First-principles data

GdTaSi in I4/mmm, #139; DFT-r2SCAN; largest atomic moment: 7.26 μB; magnetisation: 0.00 T; size of the spin polarisation at Fermi level: 0.00 %; lead of parallel spins over the best other order: -16 meV per magnetic atom
Y₃PdAl₃Si₂ in P-62m, #189, (21-31) slab; DFT-r2SCAN; surface energy: 1.35 J/m2
MnPd₅S in P4/mmm, #123; DFT-r2SCAN; formation energy: -0.36 eV/atom
Hf₂CuSi₂ in C2/m, #12; DFT-r2SCAN; formation energy: -0.72 eV/atom
Ca₂CdZnS₄ in I-42m, #121, (110) slab; DFT-r2SCAN; surface energy: 0.51 J/m2
MgRh₂P in Cmcm, #63; DFT-r2SCAN; volume: 14.2 Å³/atom
HfGeSe in P4/nmm; r2SCAN, with independent particles; film's extinction coefficient k at 365 nm: 2.02; film's refractive index n at 365 nm: 3.57
La₄Ti₃O₁₂ in R-3, #148; HSEsol; calculated least direct gap: 4.60 eV; calculated band gap with spin-orbit coupling: 4.57 eV; density: 6.55 g/cm³; energy above competing phases: 7 meV/atom; vs observed: optical gap 3.9 eV (at an unstated temperature, from a diffuse-reflectance Tauc plot, on a powder)
YMoC₂ in Pnma, #62; DFT-r2SCAN; density: 6.66 g/cm³; energy above competing phases: 30 meV/atom; cohesive energy: 6.60 eV/atom; states at Fermi level: 0.33 per eV per atom
CdVO₃Cl in Pnma, #62; r2SCAN+rVV10, without spin-orbit coupling, over all directions; mean electron effective mass: 8.00 m_e
Ag₂AlBS₄ in I-4, #82; DFT-r2SCAN; electronic permittivity by r2SCAN: 6.09
TiMnAs₂ in P-3m1, #164; DFT-r2SCAN; density: 6.02 g/cm³; energy above competing phases: -25 meV/atom; cohesive energy: 4.19 eV/atom; states at Fermi level: 0.43 per eV per atom